First-principles data

| Crystal | Symmetry | Functional | Result | experiment |
|---|---|---|---|---|
| PtZrSbS4Br3 | P-1 | HSE | calculated minimum vertical gap between the valence and conduction bands 2.16 eV | - |
| defect chalcopyrite MnGa2Se4 | - | r²SCAN+rVV10 | K0 42 GPa | bulk modulus = 44 GPa (low-pressure tetragonal phase, high-pressure X-ray diffraction) |
| WRe2N3 | P4/mmm | r²SCAN | shear modulus of elasticity 221 GPa; Young's modulus of elasticity 558 GPa | - |
| Cu2NiAl | P4mm | r²SCAN | volume per atom 11.6 Å³/atom | - |